Simulation summary

Formula; Space group; Case; measured; Method; Remark; Result
Al₈KLiPt₄; #166; compare: mixture; -; LDA; -; "volume in LDA 17.64 Å³ per atom; formation energy in LDA -0.797 eV per atom"
InLi₂; #191; compare: structure; -; LDA; -; "volume in LDA 16.93 Å³ per atom; formation energy in LDA -0.340 eV per atom"
Lu2Hf3; Cmcm; compare: mixture; -; LDA; -; "volume in LDA 22.61 Å³ per atom; formation energy in LDA 0.021 eV per atom"
BaFeO₄; #62; compare: mixture; volume = 15.08 Å³/atom (diffraction); LDA; -; "volume in LDA 14.00 Å³ per atom; formation energy in LDA -2.019 eV per atom; largest moment on an atom in LDA 1.11 μB"
As₂MgZr; #186; compare: mixture; -; LDA; -; "volume in LDA 19.79 Å³ per atom; formation energy in LDA -0.873 eV per atom"
Y₂Zn; #62; compare: mixture; -; LDA; -; "volume in LDA 23.75 Å³ per atom; formation energy in LDA -0.263 eV per atom"
RaIrAl4; Pmma; compare: mixture; -; LDA; -; "volume in LDA 21.34 Å³ per atom; formation energy in LDA -0.484 eV per atom"
CsS₁₂Zr₁₄; #65; compare: mixture; -; LDA; -; "volume in LDA 19.61 Å³ per atom; formation energy in LDA -1.587 eV per atom"
Sm3Y2Pt2Bi; I-42m; compare: mixture; -; LDA; 4f levels left out; "volume in LDA 25.30 Å³ per atom; formation energy in LDA -0.911 eV per atom"
BFe₄P₂; #140; compare: mixture; -; LDA; -; "volume in LDA 9.80 Å³ per atom; formation energy in LDA -0.462 eV per atom; largest moment on an atom in LDA 0.44 μB"
NbPS; #71; compare: mixture; volume = 16.08 Å³/atom (diffraction); LDA; -; "volume in LDA 15.52 Å³ per atom; formation energy in LDA -0.986 eV per atom"
chalcopyrite AuInTe₂; -; compare: mixture; -; LDA; -; "volume in LDA 31.66 Å³ per atom; formation energy in LDA -0.158 eV per atom"